{"formula": "S", "sg": "P3₂21", "case": "+1% [0001] uniaxial strain", "xc": "r2SCAN+D3(BJ)", "theoretical smallest direct gap [eV]": 2.304}
{"formula": "C2H3AuClN", "sg": "P21/m", "case": "at 1 GPa", "xc": "HSE06+D3(BJ)", "theoretical smallest direct gap [eV]": 4.551}
{"formula": "cubic ZnO₂", "xc": "RS-DDH", "theoretical smallest direct gap [eV]": 5.262}
{"formula": "PbTa₂O₂F₈", "sg": "P1̄", "xc": "LDA", "theoretical smallest direct gap [eV]": 4.555}
{"formula": "AgNaIn2Te4", "sg": "I-4", "case": "on the lattice of AgCuIn2Te4", "xc": "HSE06", "theoretical smallest direct gap [eV]": 1.813}
{"formula": "Bi₆O₈S", "sg": "R3̄", "case": "under 5 GPa pressure", "xc": "HSE06", "theoretical smallest direct gap [eV]": 2.861}
{"formula": "1T-SnSe₂", "sg": "P3̄m1", "xc": "N12-SX", "theoretical smallest direct gap [eV]": 1.911, "hole mass (harmonic mean over directions) [m_e]": 0.424, "experiment": "smallest direct gap = 1.62 eV (CdI2 type (C6), direct transition, optical absorption)"}
{"formula": "RaAg2SiS4", "sg": "I222", "case": "on the lattice of RaAg2SiSe4", "xc": "HSE06", "theoretical smallest direct gap [eV]": 2.800, "hole mass (harmonic mean over directions) [m_e]": 0.536}
{"formula": "Ti₆Ga₂Se", "sg": "Fm3̄m", "xc": "HISS+SOC", "remark": "doubtful: the gap is so narrow that the bands may be crossed or inverted", "theoretical smallest direct gap [eV]": 0.034}
{"formula": "Na₃VSSe₃", "sg": "R3m", "xc": "TASK", "theoretical smallest direct gap [eV]": 2.365}
{"formula": "KBrCl₆", "sg": "C2/m", "xc": "HSE06", "theoretical smallest direct gap [eV]": 3.142, "hole mass (harmonic mean over directions) [m_e]": 1.143}
{"formula": "ScCsMo₂O₈", "sg": "P3̄m1", "xc": "PBEsol0", "theoretical smallest direct gap [eV]": 6.027}
{"formula": "Ba4Ta2O9", "sg": "P63/m", "case": "at 4 GPa", "xc": "PBEsol", "theoretical smallest direct gap [eV]": 4.144}
{"formula": "Ba₅BiPO₂", "sg": "Cm", "xc": "r²SCAN", "theoretical smallest direct gap [eV]": 1.437}
{"formula": "Cs₃MoO₃H₃", "sg": "R3", "case": "-1% [11̄00] uniaxial strain", "xc": "HSE06", "theoretical smallest direct gap [eV]": 4.165, "energy relative to the unstrained cell [meV/atom]": 0.235, "uniaxial stress, positive in tension [GPa]": -0.291}
{"formula": "Fr₂KScCl₆", "sg": "Fm3̄m", "xc": "TPSSh", "theoretical smallest direct gap [eV]": 5.225, "median energy of the optical transitions [eV]": 11.39}
{"formula": "C₂H₆Hg₂O₆Se₂", "sg": "C2/c", "case": "under 6 GPa pressure", "xc": "rVV10", "theoretical smallest direct gap [eV]": 1.558}
{"formula": "Hg₄Zn₃Te₇", "sg": "R3m", "case": "R3m ordering, 14% unlike pairs", "xc": "HSE06", "theoretical smallest direct gap [eV]": 0.424}
{"formula": "K2NaLaF6", "sg": "I4/m", "case": "+1.5% biaxial strain in the (001) plane, other dimensions held", "xc": "HSE06", "theoretical smallest direct gap [eV]": 8.240}
{"formula": "Sb₂S₃", "case": "atomically thin sheet, uniaxial Δa/a_0 = -1.6%, with a the shortest lattice vector", "xc": "PBEsol+D3", "theoretical smallest direct gap [eV]": 1.556}
{"formula": "LaBiO2Te", "sg": "P21/m", "xc": "optPBE-vdW", "theoretical smallest direct gap [eV]": 1.720}
{"formula": "1T-HfSe2", "sg": "P-3m1", "xc": "HSE06", "theoretical smallest direct gap [eV]": 2.243, "experiment": "smallest direct gap = 2.02 eV (1T, reflectivity)"}
{"formula": "C14H12N2O4", "sg": "P-1", "case": "at 1.5 GPa", "xc": "sX-LDA", "remark": "doubtful: the cell's symmetry or starting geometry may have kept it from a lower structure", "theoretical smallest direct gap [eV]": 3.176, "hole mass (harmonic mean over directions) [m_e]": 2.320}
{"formula": "Ba₆SiGeO₂", "sg": "I4̄2m", "xc": "HSE12s", "theoretical smallest direct gap [eV]": 0.266}